crystal	space group	system	theory	remark	result	experiment
dhcp Al	P6$_3$/mmc, #194	-	EAM (force field)	-	G$_H$ 22.83 GPa; Young's modulus (Voigt–Reuss–Hill average) 62.13 GPa; second-order elastic constant C$_{11}$ 126.1 GPa; second-order elastic constant C$_{12}$ 67.80 GPa; second-order elastic constant C$_{13}$ 52.65 GPa; second-order elastic constant C$_{33}$ 88.45 GPa	Al (Fm-3m): shear modulus 26.1 GPa (293 K), Young's modulus 69 GPa (bulk)
NaCl-type CsCl	-	under 3 GPa	PBE	-	volume 38.2 Å^3/atom	CsCl (Fm-3m) at ambient pressure: volume 43.24 Å³/atom (diffraction)
Al2 In1 Sb3	I$\bar{4}$m2, #119	in the GaAl$_2$Sb$_3$ lattice	PBEsol	-	lowest optical phonon frequency at Γ (imaginary shown as negative) 38.33 cm^-1	-
Br2 Mn1	C2/m, #12	under 3 GPa	WC	-	total magnetic moment per atom 0.00 μB/atom	-
As2 Cd3 I2 Mn1	P3m1, #156	+1% uniaxial strain parallel to [1$\bar{1}$00]	PBE	-	total magnetic moment per atom 0.62 μB/atom	-
Ca1 Ce1 Cu1 O4	Aem2, #39	-	MACE-MPA-0 (machine-learned potential)	-	volume 13.0 Å^3/atom	-
C6 Cs2 Li1 Mn1 N6	Fm$\bar{3}$m, #225	uniaxial ε_[110] = -3%, ε$_⊥$ = 0	PBE	-	total magnetic moment per atom 0.12 μB/atom	-
InTe	-	sheet	PET-OMat-S (machine-learned potential)	without LO-TO splitting	maximum zone-center phonon frequency (no LO-TO splitting) 193 cm^-1	-
Sc4AlN5	R-3m	-2.4% uniaxial strain along [0001]	PBEsol	-	volume 10.5 Å^3/atom	-
As1 Pb2 S6 Ta1	C2/m, #12	-	PBE0	-	theoretical band gap 1.56 eV	-
ordered Na$_{0.5}$Li$_{0.5}$MoO$_2$	C2/m, #12	(100) in-plane biaxial strain of -0.8%	PBEsol	-	d$_{max}$ from O to its first coordination shell 2.387 angstrom; ε$_⊥$ (normal to the (100) plane) 0.488 %	-
Ga3 S2 Se1	C2/m, #12	(010) in-plane biaxial strain of -0.8%	HSE06@PBE	-	theoretical E$_g$^dir 2.026 eV	-
Nb1 O8 Zr3	R$\bar{3}$m, #166	-	SevenNet-0 (machine-learned potential)	-	second-order elastic constant C$_{44}$ 120.5 GPa; Poisson's ratio (Hill) 0.322; speed of sound (longitudinal, polycrystalline) 7.401 km/s; isotropic aggregate V$_S$ 3.791 km/s; θ$_D$^el 565.1 K	-
O6 Sc2 Sr1 Ti1	R32, #155	-	MACE-MPA-0 (machine-learned potential)	-	formation enthalpy -3.22 eV atom⁻¹	-
Ga9 Gd1 Sr4	R$\bar{3}$m, #166	-	PBE+U	-	volume 23.9 Å^3/atom	-
C1 Hf3 N3 V1	I4mm, #107	-	MACE-MPA-0 (machine-learned potential)	without LO-TO splitting	maximum zone-center phonon frequency (no LO-TO splitting) 556 cm^-1	-
Bi1 Sb1 Se3	-	ultrathin sheet	LDA	-	theoretical band gap 0.68 eV	-
Te2 W1	-	ultrathin sheet, uniaxial strain ε$_{xx}$ = -1.5%, x ∥ shortest lattice vector	PET-OMAD-S (machine-learned potential)	-	E$_{strained}$ − E$_{unstrained}$ 2.297 meV per atom; uniaxial membrane stress (negative in compression) -1.451 N/m	-
ScInB2O6	R-3	+2.4% uniaxial strain along [1-100]	PET-MAD-S 1.6 (machine-learned potential)	-	E$_{strained}$ − E$_{unstrained}$ 4.150 meV per atom; σ (uniaxial, tension positive) 5.460 GPa	-
Mo1 Se1 Te1	P$\bar{6}$m2, #187	(0001) in-plane biaxial strain of -1.5%	r²SCAN+D3(BJ)	without LO-TO splitting	maximum zone-center phonon frequency (no LO-TO splitting) 348 cm^-1	-
InGaAsBi	Pmm2	on the lattice of InGaAsSb	PBEsol	doubtful	density of states within about 0.2 eV of the Fermi energy 0.069 states/eV per atom	-
As1 K1 O2	R$\bar{3}$m, #166	-	MACE-MPA-0 (machine-learned potential)	-	second-order elastic constant C$_{44}$ 37.44 GPa; Poisson's ratio (Hill) 0.260; speed of sound (longitudinal, polycrystalline) 5.827 km/s; isotropic aggregate V$_S$ 3.320 km/s; θ$_D$^el 448.5 K	-
Cs6AuCuO2	P-6m2	-	r2SCAN	doubtful: it includes the strain energy of another functional's geometry	formation enthalpy -0.68 eV atom⁻¹	-
O6 Si2 Zr1	C222, #21	+1% uniaxial strain parallel to [100]	PBE	-	theoretical band gap 5.06 eV	-
C1 N4 Si2	Aea2, #41	(001) in-plane biaxial strain of -2.4%	GFN1-xTB (tight binding)	-	volume 13.9 Å^3/atom	-
ordered W$_{0.5}$Mo$_{0.5}$O$_3$	P4cc, #103	(001) in-plane biaxial strain of -0.75%	r2SCAN	doubtful	m$_h$* (harmonic average over directions) 1.371 m₀	-
ordered LaCl$_{1.5}$Br$_{1.5}$	Pm, #6	-	PBEsol	-	volume 27.9 Å^3/atom	-
Ge1 Si1 Ti1	C2/c, #15	+1% uniaxial strain parallel to [100]	PBEsol	-	density of states within about 0.2 eV of the Fermi energy 0.366 states/eV per atom	-
Dy1 O1 P1 Zn1	R$\bar{3}$m, #166	-	MACE-MPA-0 (machine-learned potential)	-	volume 16.8 Å^3/atom	-
TaNb5N6	Cm	-	r2SCAN	-	volume 10.9 Å^3/atom	-
ScGaN2	Cm	-	LDA	doubtful	CBM effective mass 0.74 m₀	-
Cd3 Se1 Te2	I$\bar{4}$m2, #119	-	Stillinger-Weber (force field)	-	G$_H$ 22.72 GPa; Young's modulus (Voigt–Reuss–Hill average) 58.51 GPa; second-order elastic constant C$_{11}$ 77.92 GPa; second-order elastic constant C$_{12}$ 25.40 GPa; second-order elastic constant C$_{13}$ 34.08 GPa; second-order elastic constant C$_{33}$ 70.09 GPa	-